cesium hexachlorouranate(IV) [P-3m1] was studied in v2-sregTM, where its net magnetization equals 0.22 μ_B/atom.
Within r²SCAN, Ru3Co2Al5 [P2/m] is found to have a calculated Eg of 0.00 eV.
Within r²SCAN+rVV10, AgCu2F4 [P-42m] (P = 1 GPa) is found to have a net magnetization of 0.14 μ_B/atom.
Within rVV10, C2H6Cl5SeTa [Cmc21] (-2% biaxial strain in the (001) plane) is found to have a directional harmonic mean hole mass ⟨1/mh*⟩⁻¹ of 3.060 mₑ, a ΔE vs. the undeformed cell of 1.121 meV/atom and an average in-plane stress (tensile positive) of -0.566 GPa.
Within GGA-PBEsol, In5AlP4As2 [P3m1] (+1% equibiaxial strain in (11-20)) is found to have a ΔE vs. the undeformed cell of 2.002 meV/atom and an average in-plane stress (tensile positive) of 1.254 GPa.
Within Hartree-Fock, C10H14MgN4O8 [P-1] (at 2 GPa) is found to have a calculated smallest valence-to-conduction band gap at the same k-point of 11.75 eV.
Within SevenNet-0 (machine-learned potential), lead zinc tungstate [I4/m] (P = 3 GPa) is found to have a mean atomic volume of 13.1 Å^3/atom.
Within r²SCAN, Cd5Be2S6Se [R3m] is found to have a calculated Eg of 1.81 eV.
SNF3 [Pnma] (P = 6 GPa) was studied in HSE06+D3, where its unit-cell parameter a equals 6.652 Å, its lattice parameter b equals 5.578 Å, its cell length c equals 6.360 Å, its ρ equals 2.901 g/cm³, its mean nearest-neighbour (NN) spacing equals 1.476 Å and its shortest N–neighbor distance in the first coordination shell equals 1.397 Å.
LN-type zinc metastannate (+1.5% equibiaxial strain in (11-20)) was studied in r²SCAN, where its directional harmonic mean hole mass ⟨1/mh*⟩⁻¹ equals 2.152 mₑ, its ΔE vs. the undeformed cell equals 4.494 meV/atom and its average in-plane stress (tensile positive) equals 4.398 GPa.
Within MN15-L, GaB2As3 [P6_3mc] is found to have a calculated Eg of 0.23 eV.
Ca10N4SeS3 [P1] was studied in GW (G₀W₀@r²SCAN), where its calculated Eg equals 2.26 eV.
Within MS-B86bl, In5Al3N4As4 [R3m] (in the Ga5Al3N4As4 lattice) is found to have a near-Fermi-level density of states (DOS, window half-width ≈ 0.4 eV) of 0.085 states/eV per atom.
Within MS2, SrCu2SiSe4 [I222] is found to have a calculated smallest valence-to-conduction band gap at the same k-point of 0.543 eV.
Within HSE, Ir7Ni5 [Pmm2] (in the Co7Ni5 lattice) is found to have a near-Fermi-level density of states (DOS, window half-width ≈ 0.4 eV) of 0.732 states/eV per atom.
orthorhombic tantalum(V) nitride (shear strain of +6.75% between the [001] and [010] directions) was studied in r²SCAN, where its electron effective mass equals 0.50 mₑ.
Within DFT-LDA, TaWO5 [C2/c] (in the VWO5 lattice) is found to have a near-Fermi-level density of states (DOS, window half-width ≈ 0.4 eV) of 0.388 states/eV per atom.
SiO2 [I4/m] was studied in r²SCAN, where its calculated smallest valence-to-conduction band gap at the same k-point equals 7.358 eV. Measurements on SiO2 (P42/mnm) find an optical gap of 8.75 eV (single crystal, 290 K, optical absorption threshold).
potassium cyanide [R3m] (P = 10 GPa) was studied in TPSS, where its directional harmonic mean hole mass ⟨1/mh*⟩⁻¹ equals 3.142 mₑ.
NaLi3O4 [P1] (atomic ordering with P1 symmetry) was studied in DFT-LDA (remark: doubtful: the cells may differ in a second way, such as a distortion that only some of them made, so their differences needn't come from the stated change), where its calculated Eg equals 2.22 eV.
WSiO4 [Pmm2] (ordered, space group Pmm2, 40% unlike pairs) was studied in CHGNet 0.3.0 (machine-learned potential) (remark: doubtful), where its Γ-point frequency of the computational cell's topmost phonon branch equals 782.7 cm^-1 and its ΔE relative to the I41md configuration equals 110.2 meV/atom.
Sn2Ge2SSe3 [I4/mmm] (P = 4 GPa) was studied in DFT-LDA, where its calculated Eg equals 0.00 eV.
Within r²SCAN, Cu5CoPd3Pt [Pmm2] is found to have a unit-cell parameter a of 2.742 Å, a lattice parameter b of 3.463 Å, a cell length c of 13.67 Å, a ρ of 11.40 g/cm³ and a mean nearest-neighbour (NN) spacing of 2.580 Å.
Within r²SCAN, Sr6As3P [Cm] (remark: doubtful: it includes the strain energy of another functional's geometry) is found to have a formation energy from the elements of -1.30 eV atom⁻¹.